First-principles data

Calculations on Zr5CdPb3 in P6_3/mcm (+1% (0001) biaxial strain) with r²SCAN yield a volume of 23.1 Å³/atom.
With TPSS, we obtain for Pb2HfO4 in I4/mmm (P = 12 GPa) a volume of 14.3 Å³/atom.
Calculations on Ga4P3As in I-42m with PET-OMat-S (machine-learned potential) yield a volume of 21.6 Å³/atom.
Calculations on HfMoSn2S8 in C2/m (-0.8% biaxial strain in the (001) plane) with r²SCAN yield a volume of 22.7 Å³/atom.
Calculations on Ir2RhAl4 in R-3m with PET-OMat-S (machine-learned potential) yield a volume of 15.1 Å³/atom.
Calculations on MoW8 in I4/mmm with PBEsol yield a volume of 15.7 Å³/atom.
Calculations on RhNiCuAl2 in P3m1 (P = 3 GPa) with PBEsol yield a volume of 13.5 Å³/atom.
With SevenNet-0 (machine-learned potential), we obtain for V2Fe3Sn3 in Pmmm a volume of 15.3 Å³/atom.
In experiments on WS2 (R3m) at ambient pressure, the volume is 17.74 Å³/atom (diffraction). With HSE06+D3, we obtain for WS2 in P-6m2 (at 1.5 GPa) a volume of 18.7 Å³/atom.
Calculations on Sb2AsTe in R-3m with HSE06 yield a volume of 27.2 Å³/atom.
With PET-MAD-S 1.6 (machine-learned potential), we obtain for PbHgZnTe3 in I4mm a volume of 29.3 Å³/atom.
Calculations on Ba2IrCuO6 in I4/m (+3% biaxial strain in the (100) plane) with MACE-MPA-0 (machine-learned potential) yield a volume of 14.6 Å³/atom.
Calculations on Ru3Ga2B2 in Cmmm with PET-MAD-S 1.6 (machine-learned potential) yield a volume of 11.3 Å³/atom.
With HSE06, we obtain for Cs2NbO3F in I4mm a volume of 18.9 Å³/atom.
Calculations on Co2PdFe4 in I4mm (+0.8% (110) biaxial strain) with r²SCAN yield a volume of 12.2 Å³/atom.
With r2SCAN+rVV10, we obtain for Ti10TaNb in C2/m (+3.6% (001) biaxial strain) a volume of 17.5 Å³/atom.